DFT results

Al5Fe6Mn (No. 65) | r2SCAN | states at the Fermi level 0.62 per eV per atom
AlFeMnSi (No. 119) | r2SCAN | energy of formation -0.27 eV/atom
Zn2PdCa (No. 63) | r2SCAN | unscreened plasma energy of free electrons 5.10 eV | least unscreened plasma energy over polarisations 3.84 eV | lowest plasmon 11.06 eV | plasmonic quality −ε1/ε2 at 633 nm 1.1 | sunlight absorbed by an opaque piece 27 % | daylight through a 10 nm film 33 %
Sc5SiS4 (No. 87) | r2SCAN | mean Bader basin volume (Sc) 10.9 Å³ | mean Bader basin volume (Si) 28.2 Å³ | mean Bader basin volume (S) 25.1 Å³
GeP2Se6 (No. 146) | r²SCAN+rVV10 | distance to the next valence band 0.02 eV
SrAl2Ge2 (I4/mmm) | r2SCAN | reflectance (450 nm) 53 % | reflectance (550 nm) 49 % | reflectance (633 nm) 45 % | reflectance (650 nm) 44 %
WLiSb2O8 (No. 65) | r²SCAN+U | mean electron mass 0.42 m_e
Pd4Hf3Mg (No. 123) | r2SCAN | resistivity times mean free path along worst axis 9.67 ×10⁻¹⁶ Ω m²
AuNb(PO4)2 (C2/m) | r2SCAN | r2SCAN gap without the coupling 1.71 eV
Gd4Na5Si4O16F (No. 82) | r2SCAN | energy of formation -3.15 eV/atom
AgKF5 (No. 12) | r2SCAN | unscreened plasma energy of free electrons 2.82 eV | least unscreened plasma energy over polarisations 0.07 eV | lowest plasmon 3.85 eV | interband onset 13.17 eV | width of clear window above plasmon 9.33 eV | sunlight absorbed by an opaque piece 62 %
Fe5Co (P4/mmm) | r2SCAN | field gradient Vzz (Co) -0.60 ×10²¹ V/m² | field gradient's asymmetry (Co) 0.00 | quadrupole coupling size (Co) 6.09 MHz | highest NQR line (Co) 1.31 MHz
Na2MgPb (P63/mmc) | HSE06 | computed band gap with spin-orbit coupling 0.00 eV; vs lab value: band gap 0 eV (metallic, no gap)
NiFeNb6 (No. 200) | r²SCAN+SOC | orbital moments (spins along a, Fe) 0.050 μB
BaAlB4O8(OH)·H2O (No. 15) | r2SCAN | electrons per atom (filled shells, Ba 5p) 5.9 | band centre from the valence band top (filled shells, Ba 5p) -9.90 eV | electrons per atom (filled shells, Al 3p) 0.7 | band centre from the valence band top (filled shells, Al 3p) -3.78 eV | electrons per atom (filled shells, H 1s) 0.4 | band centre from the valence band top (filled shells, H 1s) -6.22 eV
AlAu4Ca2Si3 (No. 115) | r2SCAN | bulk modulus 102 GPa
In2Pd2Mg3 (No. 166) | r2SCAN | states at the Fermi level per eV per atom of its element (Pd 4d) 0.12 | states at the Fermi level per eV per atom of its element (In 5s) 0.071 | states at the Fermi level per eV per atom of its element (In 5p) 0.50
NiCu2Al4 (I4/mmm) | r2SCAN | interband ε2 (0.5 eV) 23 | interband ε2 (0.75 eV) 9.3 | interband ε2 (1 eV) 17 | interband ε2 (1.25 eV) 15 | interband ε2 (1.5 eV) 15 | interband ε2 (2 eV) 31
TcCa2Na3O6 (No. 12) | r2SCAN | volume 12.5 Å³/atom
Zr2HfS6 (No. 12) | r²SCAN+rVV10 | energy of formation -1.80 eV/atom
HfTiZn (I4mm) | r2SCAN | unscreened plasma energy of free electrons 3.89 eV | least unscreened plasma energy over polarisations 3.09 eV | lowest plasmon 15.31 eV | sunlight absorbed by an opaque piece 45 % | daylight through a 10 nm film 17 % | width of hyperbolic range 0.00 eV
Al2Ga7Mg2 (No. 2) | r2SCAN | permittivity at 633 nm (ε1) -27 | permittivity at 633 nm (ε2) 37
monoclinic NbAlO4 | HSE06 | computed band gap 4.67 eV
Ga2RaO4 (No. 182) | r2SCAN | computed least direct gap 3.52 eV | computed band gap with spin-orbit coupling 3.49 eV